Calculated properties

We ran DFT-r2SCAN on NaScAg2Cl6 [R3] and found that its calculated band gap is 3.08 eV. We ran HSEsol on RaSnF6 [R-3] and found that its calculated band gap is 7.55 eV. We ran DFT-PBEsol on ordered Hf0.25Zr0.75C [Pm-3m] and found that its bulk resistivity at room temperature is 16.9 micro-ohm cm. When Rh3NiGa2 [Cmmm] is calculated with SevenNet-l3i5 (machine-learned potential), the min. optical phonon freq. at Γ (imag. as negative) is 76.15 cm⁻¹. We ran HISS on TaIrNiAl [R3m] and found that its volume is 14.1 Å³ per atom. We ran r²SCAN+rVV10 on HfZrSnS6 [Cm] and found that its volume is 23.0 Å³ per atom. When Ti2Ru3P2 [R3m] is calculated with DFT-r2SCAN, the min. optical phonon freq. at Γ (imag. as negative) is 146.0 cm⁻¹. When AlGa3P2Bi2 [C2] is calculated with mBEEF (remark: doubtful: it includes the strain energy of another functional's geometry), the ΔE_f is -0.20 eV atom⁻¹. When BeZn4SeTe4 [Imm2] (-1.5% biaxial strain in the (001) plane) is calculated with DFT-PBEsol, the volume is 25.1 Å³ per atom. We ran PET-OMat-S+D3(BJ) (machine-learned potential) on Li2MgGeSe4 [I-4] and found that its C44 is 21.14 GPa, its frequency of the highest optical mode at Γ in the computed cell is 380.1 cm⁻¹, its Poisson's ratio (Hill) is 0.331, its isotropic aggregate V_P is 3.841 km s⁻¹, its transverse wave speed c_T in a polycrystalline solid is 1.931 km s⁻¹ and its elastic Debye temperature θ_D is 224.7 K. We ran OFR2 on Cd2SnO4 [Pbam] and found that its volume is 12.7 Å³ per atom. In the lab, it shows a volume of 12.51 Å³/atom (diffraction). When NbNiAl2 [Pmmn] (on the lattice of NbNiCu2) is calculated with N12, the N(E) within ~0.2 eV of E_F is 0.689 states/eV per atom.